DFT (r2SCAN) gives Li2CaSnS4 [I-42m] a formation enthalpy of -1.37 eV/atom.
DFT (PBE) gives Li5AuO4 [C2/m] a density ρ of 4.67 g/cc, an energy relative to competing phases of -16 meV atom⁻¹ and a cohesion energy of 3.90 eV/atom.
DFT (r2SCAN) gives CsSn [C2/c] a volume per atom of 49.4 Å3/atom. In the lab, CsSn (I41/acd) shows a volume of 45.51 Å³/atom (295 K, diffraction).
r2SCAN+U gives CsCaCrF6 [Imma] a volume per atom of 17.4 Å3/atom.
r2SCAN+U gives MgV3O4 [I4/mmm] a density ρ of 5.04 g/cc.
a fit to the RPA's screening (on r2SCAN's bands) predicts that KAlSiS4 [I-4] has a range-separation parameter of the model dielectric function of 1.20 Å⁻¹.
r2SCAN+U gives LaNiO3 [R-3c] a calculated energy gap of 0.00 eV. Experimentally, it has a band gap of 0 eV (a metal, no gap).
hybrid DFT (HSE06) gives LiNbCl6 [R3] a calculated energy gap of 3.33 eV.
DFT (PBE) gives Cs2SrMgF6 [Fm-3m] a total magnetic moment per atom of 0.00 Bohr magnetons per atom.
DFT (r2SCAN) predicts that ReFeAl4 [Cmmm] has a formation enthalpy of -0.25 eV/atom.
DFT (r2SCAN) predicts that Sr2MnSbO6 [I4/m] has a maximum local magnetic moment of 3.25 μ_B and a spontaneous magnetization of 0.37 T.
r2SCAN+rVV10 predicts that Mn(OH)2 [P2_12_12_1] has a volume per atom of 11.0 Å3/atom. Measurements on Mn(OH)2 (P-3m1) find a volume of 8.20 Å³/atom (300 K, diffraction).
a Pourbaix diagram (PBE, with tabulated energies of ions and oxides) gives wulfenite (PbMoO4) [I4_1/a] (pH: 5 9, window: concentration) a maximum Pourbaix decomposition energy over pH 5 to 9 and 0.6 to 1 V of 0.00 eV/atom, a maximum fraction of atoms other than O and H dissolved or released as gas at pH 5 to 9 and 0.6 to 1 V of 0.0 %, a product-to-parent volume ratio for oxygen-bearing solids formed at the maximum decomposition driving force over pH 5 to 9 and 0.6 to 1 V of 0.0 and a log10(max. solubility in mol/kg) within the Pourbaix window of pH 5–9 and 0.6 to 1 V of -7.8.
DFT (r2SCAN) gives Co2AlSi2 [P3m1] a total magnetic moment per atom of 0.00 Bohr magnetons per atom.
an independent-particle absorption spectrum (r2SCAN, shifted to HSE06's gap) gives ZnBe4O5 [P2_1] (gap: HSE06, wavelength: 589, thickness: 500) a calculated optical absorption edge minus bandgap of 0.03 eV, a variation of the optical absorption onset with polarisation of 0.10 eV, an absorption coefficient at 589 nm of 0.00 per μm, a maximum theoretical power conversion efficiency (PCE) of a solar absorber layer 500 nm thick of 0.0 % and an Abbe number Vd of 78.8.
r2SCAN+rVV10 gives KBaGaTe5 [I4] a calculated energy gap of 0.79 eV.